Computed values

Calculations on ordered In$_{1.5}$Al$_{0.5}$O$_{3}$ (P$\bar{6}$m2) (under uniaxial strain of -0.8% in the [11$\bar{2}$0] direction) with MACE-MPA-0 (machine-learned potential) yield a volume of 13 Å³ per atom.
With TPSS, we obtain for NaHS (P2$_{1}$/m) a computed VBM–CBM gap of 3.5 eV.
With rSCAN, we obtain for SrNiRuSiGe (C222$_{1}$) (remark: doubtful: it includes the strain energy of another functional's geometry) a formation enthalpy of -0.6 eV per atom.
Calculations on Zn$_{7}$Se$_{2}$Te$_{5}$ (C2/m) with PBEsol yield a mass per unit volume of 6.297 g/cc, an average distance from each atom to its closest neighbor of 2.549 Å, a lattice parameter a of 14.34 Å, a lattice constant b of 3.887 Å, a unit-cell parameter c of 11.90 Å and a lattice angle β of the conventional cell of 94.85 deg.
Calculations on Al3InP2Sb2 (Cm) with r²SCAN yield a formation enthalpy of -0.4 eV per atom.
Calculations on HI (Cmc2$_{1}$) (under 1 GPa pressure) with PET-OMAD-S+D3(BJ) (machine-learned potential) (remark: without LO-TO splitting) yield an ω$_{max}$(Γ) of 1235 1/cm.
Calculations on Si$_{2}$N$_{2}$O (Cmc2$_{1}$) with HSE06+BSE yield a n at 589 nm including e–h interaction of 1.873. In the lab, Si2N2O (Cmc21) shows a refractive index of 1.74 (at 589 nm, least principal value).
With r²SCAN, we obtain for Ti$_{2}$Si$_{3}$C$_{5}$ (Imm2) (remark: doubtful) an orientationally averaged effective hole mass (harmonic average) of 0.773 m₀.
Calculations on Nb$_{5}$Cr (Cmmm) ((010) in-plane biaxial strain of -2.4%) with PBEsol yield a computed VBM–CBM gap of 0.0 eV.
With HSE06, we obtain for BaSrCuZn (R3m) a volume of 37 Å³ per atom.
Calculations on SrPbSO6 (P312) with LDA (remark: doubtful) yield an orientationally averaged effective hole mass (harmonic average) of 3.959 m₀.
With PBEsol, we obtain for W4Si3Ge (C2/m) (remark: doubtful: it relaxed to a cell whose proportions differ from the given one's by over 8%) a room-temperature resistivity of 44 μΩ·cm.
Calculations on Au$_{2}$In$_{5}$Sn$_{3}$ (P1) with PET-OMat-S (machine-learned potential) yield a formation enthalpy of -0.1 eV per atom.
Calculations on vacancy-ordered double perovskite Cs$_{2}$HfBr$_{6}$ (starting from the I4/m structure) with r²SCAN yield a lowest optical phonon frequency at Γ (imaginary shown as negative) of 31.61 1/cm, a mean clamped-ion dielectric constant of 3.140, a zero-frequency electronic refractive index (directional average) of 1.772 and an optical birefringence (extraordinary minus ordinary) of 0.000.
Calculations on La$_{4}$P$_{3}$Se (I4/mmm) with optB86b-vdW yield a formation enthalpy of -1.8 eV per atom.
Calculations on VPt$_{2}$Al (Fm$\bar{3}$m) with r²SCAN yield a mean density of states in a window of roughly ±0.2 eV centred on E$_{F}$ of 0.654 states/eV per atom, an average band velocity magnitude at E$_{F}$ of 4.564 10⁵ m/s, a spin polarisation near the Fermi level of 30.04 % and a maximum site-projected spin moment of 1.954 μ_B.
Calculations on ScSbSeTe$_{2}$ (C2/m) with r2SCAN+D3(BJ) yield a mean bond length between the Sc site and its 6 nearest neighbours of 2.838 Å.
With rVV10, we obtain for HfPt$_{2}$Se$_{4}$Te$_{2}$ (P$\bar{3}$m1) a bulk modulus of 44 GPa.
With SOGGA11, we obtain for Cs$_{2}$CoS$_{2}$F (P$\bar{3}$m1) (uniaxially strained by +2.25% along [0001], zero transverse strain) a computed VBM–CBM gap of 0.6 eV.
Calculations on Hg$_{2}$Zn$_{2}$Se$_{3}$Te (Cm) ((001) in-plane biaxial strain of -1.2%) with r²SCAN yield an elastic strain energy of 1.733 meV per atom and a mean in-plane stress (negative in compression) of -0.849 GPa.
Calculations on Ti2In (Cmcm) (-1.5% biaxial strain in the (001) plane) with r2SCAN+SOC yield a mean density of states in a window of roughly ±0.2 eV centred on E$_{F}$ of 0.812 states/eV per atom, an elastic strain energy of 6.735 meV per atom and a mean in-plane stress (negative in compression) of -4.144 GPa.
With PBEsol+DMFT, we obtain for Ti$_{8}$Zn$_{3}$Pt (C2/m) a largest local d moment surviving at long times in the paramagnet of 0.120 μ_B, a highest instantaneous on-site magnetic moment of the d electrons of 1.680 μ_B and a ratio of the quasiparticle effective mass to the band mass of 1.171.
Calculations on Li$_{2}$Be$_{2}$PAs (P4mm) with PBEsol yield a volume of 13 Å³ per atom.
With r²SCAN, we obtain for GaAl2PAs2 (P3m1) (+2.4% biaxial strain in the (0001) plane, other dimensions held) an elastic strain energy of 14.91 meV per atom and a mean in-plane stress (negative in compression) of 4.337 GPa.